Simulation summary

Formula & Space group & System & Functional & Remark & Result & experimental value \\
\hline
Nb-Rh-Pt compound NbRh$_2$Pt & P4/mmm & neutral $\mathrm{Rh_{Nb}}$ center, 32-atom supercell, referenced to the pure elements & mBEEF & doubtful: it includes the strain energy of another functional's geometry & ΔE$_f$ 3.18 eV & - \\
ScAlO$_3$ perovskite & - & $\mathrm{C_{O}}$ center (site 1 of 2), C doping level: 8.33% & optB88-vdW & - & computed largest gap near E$_F$ 1.733 eV; computed energy of the lowest unoccupied state relative to the highest occupied state 0.217 eV & - \\
RhAsTe & - & (001)-oriented film, with a thickness of about 12 Å & DFT-HSE06 & - & computed lowest direct bandgap 0.610 eV & - \\
Rb2PdH4 & I4/mmm & (100) surface, 15.0 Å film & DFT-r2SCAN & - & electron affinity (EA) 1.91 eV & - \\
Pd7BiAs2 & Fmmm & neutral Pd vacancy (10-fold site), 30-atom cell & r2SCAN+SOC & - & density of electronic states g(E) within roughly 0.4 eV on either side of the Fermi level 0.463 states/eV per atom & - \\
scandium tungsten oxide ScWO$_4$ & Cmmm & (0 1 0) face, 6.9 Å thick & DFT-r2SCAN & - & mean nearest-neighbour distance 1.969 Å; film thickness t from the outermost nuclear positions 6.322 Å; min. internuclear distance 1.939 Å & - \\
Sc2TeSe & P63/mmc & - & DFT-PBEsol & - & density of electronic states g(E) within roughly 0.4 eV on either side of the Fermi level 0.435 states/eV per atom & - \\
palladium phosphide PdP$_3$ & Im-3 & $\mathrm{Se_{P}}$ center, substituted fraction x = 1/24 & DFT-PBEsol & - & density of electronic states g(E) within roughly 0.4 eV on either side of the Fermi level 0.381 states/eV per atom & - \\
V3Cr5 & P4/mmm & neutral O interstitial, 32-atom cell & DFT (LDA) & - & density of electronic states g(E) within roughly 0.4 eV on either side of the Fermi level 0.673 states/eV per atom & - \\
UOS & P4/nmm & - & DFT-PBEsol & - & lattice parameter a 3.740 Å; lattice constant c 6.620 Å & a = 3.836, c = 6.698 Å (100 K, diffraction) \\
RbKNa2Se2 & P4mm & - & DFT-HSE06 & doubtful & directionally averaged hole effective mass (harmonic mean) 1.249 m₀ & - \\
UFe4Sn2 & P4_2/mnm & (100)-oriented surface, 7.1 Å film & DFT-r2SCAN & doubtful: it includes the strain energy of another functional's geometry & γ$_{surf}$ 1.59 J/m^2 & - \\
GaAlTe3 & Cc & - & PET-OMat-S (machine-learned potential) & - & ΔE$_f$ -0.38 eV per atom & - \\
lithium chromium selenide LiCrSe$_2$ & R-3m & - & r2SCAN+rVV10 & - & directionally averaged hole effective mass (harmonic mean) 0.801 m₀; largest on-site spin moment 3.060 Bohr magnetons & - \\
niobium aluminum carbide Nb$_3$Al$_2$C & P4$_1$32 & $\mathrm{Cr_{Nb}}$ center, Cr doping level: 8.33% & PBEsol+DMFT & - & largest persistent d-electron local moment in the paramagnet 1.311 Bohr magnetons; maximum equal-time d-shell moment 2.386 Bohr magnetons & - \\
titanium vanadium aluminum nitride Ti$_5$V$_3$Al$_2$N$_6$ & P3m1 & $\mathrm{Bi_{Ti}}$ center (site 2 of 5), Bi doping level: 20% & DFT-r2SCAN & - & density of electronic states g(E) within roughly 0.4 eV on either side of the Fermi level 0.414 states/eV per atom & - \\
UCuPO & P4/nmm & (1 0 0) face, 5.6 Å thick & MACE-MPA-0 (machine-learned potential) & - & γ$_{surf}$ 1.33 J/m^2 & - \\
ScAl$_4$As$_3$Se$_3$ & Pmm2 & - & DFT-HSE06 & - & computed bandgap energy 1.69 eV & - \\
Ge$_2$N$_2$O & Cm & $\mathrm{Rh_{Ge}}$ center, substituted fraction x = 1/12 & DFT-PBEsol & doubtful: it relaxed to a cell whose proportions differ from the given one's by over 8% & energy of substitution 4.67 eV & - \\
Mg-Nb-Cu compound Mg$_{14}$NbCu & P-6m2 & neutral $\mathrm{H_{i}}$ center, 48 atoms per supercell & mTASK & - & density of electronic states g(E) within roughly 0.4 eV on either side of the Fermi level 0.372 states/eV per atom & - \\
Mg-Ag-Zn compound MgAgZn$_2$ & I-4m2 & - & DFT-r2SCAN & - & lattice parameter a 4.170 Å; lattice constant c 7.383 Å & - \\
Sr-Pt-Ga compound SrPt$_6$Ga$_4$ & P-6m2 & - & MS1 & - & density of electronic states g(E) within roughly 0.4 eV on either side of the Fermi level 0.358 states/eV per atom & - \\
Ta-W-Mo compound TaW$_5$Mo$_6$ & Immm & - & DFT-PBEsol & - & density of electronic states g(E) within roughly 0.4 eV on either side of the Fermi level 0.498 states/eV per atom; G$_H$ 138.3 GPa; Young's modulus E in the Hill approximation 358.6 GPa; ν$_{VRH}$ 0.296; longitudinal wave velocity of the polycrystalline aggregate 5.676 km/s; polycrystalline shear wave velocity 3.054 km/s & - \\
Sn$_2$SiGe$_3$ & I-4m2 & (1 0 0) face, hydrogen-terminated film, 6.3 Å thick & DFT-r2SCAN & - & electron affinity (EA) 3.55 eV & - \\